DFT results

* AlGa3N3P in P3m1, trigonal, [0001], [1-100] shear strain component = +6.75%: DFT-PBE N(E) within ~0.2 eV of E_F 0.057 states/eV per atom
* copper(II) bromide in P-3m1, trigonal: r²SCAN+rVV10 N(E) within ~0.2 eV of E_F 1.010 states/eV per atom, Fermi-surface average of v_F 1.706 10⁵ m/s, near-E_F spin polarization -99.59 %, maximum site-projected spin moment 0.464 μ_B [experiment: CuBr2 (C2/m): ordered moment 0.39 μB (for Cu, 1.8 K, neutron powder diffraction)]
* Co3FeNi3Pt in P-4m2, tetragonal, +1.6% [001] uniaxial strain: DFT-PBE N(E) within ~0.2 eV of E_F 1.014 states/eV per atom, near-E_F spin polarization -63.58 %, maximum site-projected spin moment 2.700 μ_B
* MoSe4Ti in P-6m2, hexagonal, +0.75% [0001] uniaxial strain: DFT-r2SCAN N(E) within ~0.2 eV of E_F 0.157 states/eV per atom